DFT results

We ran DFT-PBE on ordered Mg0.5Zn0.5O (Amm2) and found that its lattice constant a is 4.296 Å, its cell parameter along the b axis is 4.297 Å and its lattice parameter c is 12.88 Å.
We ran DFT-PBEsol on C_N (next to 1 In, 4 Sc and 1 Y) in Y2Sc2InN5 (I4/mmm) (4% C doping) and found that its lattice constant a is 3.331 Å, its lattice parameter c is 23.19 Å, its average nearest-neighbor distance at the 6-coordinate dopant site is 2.339 Å and its relative change in mean atomic volume is 0.375 %.
When TiTaCo6 (P4/mmm) is calculated with DFT (LDA), the lattice constant a is 3.530 Å and the lattice parameter c is 7.034 Å.
We ran DFT-PBEsol on ordered ZnSe0.5Te0.5 (P2) and found that its lattice constant a is 7.117 Å, its cell parameter along the b axis is 4.110 Å and its lattice parameter c is 9.276 Å.
We ran PBE+D3(BJ) on TiMoSe2Te2 (P-6m2) (ε_biaxial = -0.8%, strain plane (0001) in the ordered-cell basis) and found that its lattice constant a is 3.381 Å and its lattice parameter c is 13.36 Å.
When Cl_S (site 4 of 5) in ordered W0.5Mo0.5S1.25Se0.75 (P3m1) (on 1 of 15 sublattice sites) is calculated with r2SCAN+D3(BJ), the lattice constant a is 3.217 Å, the lattice parameter c is 25.22 Å, the average nearest-neighbor distance at the 3-coordinate dopant site is 2.538 Å and the relative change in mean atomic volume is -0.029 %.
When Cs2NiO2 (I4/mmm) is calculated with DFT-PBEsol, the lattice constant a is 4.353 Å, the lattice parameter c is 13.39 Å, the ρ_calc is 4.665 g/cc, the average nearest-neighbor distance is 2.219 Å and the minimum nearest-neighbour distance is 1.682 Å. Experiment gives Cs2NiO2 (I4/mmm) a = 4.407, c = 13.561 Å (298 K, powder X-ray diffraction).
When hexagonal CsMgCl3 (P63/mmc) is calculated with DFT-PBE, the lattice constant a is 7.434 Å, the lattice parameter c is 6.261 Å, the ρ_calc is 2.921 g/cc, the average nearest-neighbor distance is 2.760 Å and the minimum nearest-neighbour distance is 2.520 Å. When CsMgCl3 (P63/mmc) is measured, a = 7.269, c = 6.187 Å (hexagonal, CsNiCl3 type, single crystal, X-ray diffraction) and the density is 3.09 g/cm³ (hexagonal, CsNiCl3 type, single crystal, X-ray density).
We ran DFT-PBE on Pt2GeSi (Pmn21) and found that its lattice constant a is 3.655 Å, its cell parameter along the b axis is 5.804 Å, its lattice parameter c is 6.078 Å, its ρ_calc is 12.64 g/cc, its average nearest-neighbor distance is 2.479 Å and its minimum nearest-neighbour distance is 2.437 Å.
We ran DFT-PBE on Si_As (site 2 of 6) in ordered Ga0.5Al0.5As (Cm) (16.7% Si doping) and found that its lattice constant a is 18.10 Å, its cell parameter along the b axis is 4.038 Å, its lattice parameter c is 7.972 Å, its average nearest-neighbor distance at the 4-coordinate dopant site is 2.471 Å and its relative change in mean atomic volume is -0.473 %.
When P_S (next to 3 Zr) in ZrMoS4 (P-6m2) (doped at 1 in 16, biaxially strained by -1.6% in the (0001) plane) is calculated with PBE+D3(BJ), the lattice constant a is 3.284 Å, the lattice parameter c is 12.07 Å, the average nearest-neighbor distance at the 3-coordinate dopant site is 2.593 Å and the relative change in mean atomic volume is -0.149 %.
When In_Si in GeSi2N4 (I-42d) (12.5% In doping) is calculated with DFT-PBE, the lattice constant a is 6.702 Å, the lattice parameter c is 6.760 Å, the average nearest-neighbor distance at the 4-coordinate dopant site is 2.088 Å and the relative change in mean atomic volume is 4.842 %.
When Hg2ZnTe3 (Imm2) is calculated with DFT-PBE, the lattice constant a is 4.589 Å, the cell parameter along the b axis is 13.76 Å and the lattice parameter c is 6.505 Å.
We ran DFT-PBEsol on C_N in w-boron nitride (12.5% C doping) and found that its lattice constant a is 2.551 Å, its lattice parameter c is 4.249 Å, its average nearest-neighbor distance at the 4-coordinate dopant site is 1.591 Å and its relative change in mean atomic volume is 1.745 %.
We ran DFT-r2SCAN on ordered Mg0.5Cd0.5S (R-3m) and found that its lattice constant a is 3.772 Å and its lattice parameter c is 18.50 Å.
We ran DFT-PBEsol on C substituting for N (next to 2 In and 4 Sc) in ScInN2 (C2/m) (1 in 16) and found that its lattice constant a is 10.72 Å, its cell parameter along the b axis is 3.250 Å, its lattice parameter c is 5.561 Å, its average nearest-neighbor distance at the 6-coordinate dopant site is 2.291 Å and its relative change in mean atomic volume is 0.659 %.
When Pb_Ag in Ta2AgAl5 (P4/mmm) (on 1 of 4 sublattice sites) is calculated with DFT-r2SCAN, the lattice constant a is 3.908 Å, the lattice parameter c is 8.604 Å, the average nearest-neighbor distance at the 12-coordinate dopant site is 2.901 Å and the relative change in mean atomic volume is 1.098 %.
We ran DFT (LDA) on ordered Cd0.75Zn0.25S (P-43m) and found that its lattice constant a is 5.656 Å.
We ran DFT-PBE on InGaAlN3 (P3m1) and found that its lattice constant a is 3.292 Å, its lattice parameter c is 8.160 Å, its ρ_calc is 5.498 g/cc, its average nearest-neighbor distance is 1.967 Å and its minimum nearest-neighbour distance is 1.870 Å.
We ran DFT-PBEsol on C_N (site 1 of 3) in BaSi6N8 (Imm2) (12.5% C doping) and found that its lattice constant a is 7.856 Å, its cell parameter along the b axis is 9.574 Å, its lattice parameter c is 4.864 Å, its average nearest-neighbor distance at the 2-coordinate dopant site is 1.779 Å and its relative change in mean atomic volume is 1.771 %.
When FeNiB2 (Pmn21) is calculated with DFT-PBE, the lattice constant a is 3.069 Å, the cell parameter along the b axis is 5.225 Å, the lattice parameter c is 3.967 Å, the ρ_calc is 7.107 g/cc, the average nearest-neighbor distance is 1.969 Å and the minimum nearest-neighbour distance is 1.843 Å.
When Li2FeCoO4 (R-3m) is calculated with DFT-PBEsol, the lattice constant a is 2.807 Å and the lattice parameter c is 27.82 Å.
When Ac (Fm-3m) is calculated with DFT-r2SCAN, the lattice constant a is 5.694 Å.
When Si_Ga in InGa2Al3P6 (Cm) (on 1 of 6 sublattice sites) is calculated with DFT-PBEsol, the lattice constant a is 6.741 Å, the cell parameter along the b axis is 11.69 Å, the lattice parameter c is 6.734 Å, the average nearest-neighbor distance at the 4-coordinate dopant site is 2.277 Å and the relative change in mean atomic volume is -0.816 %.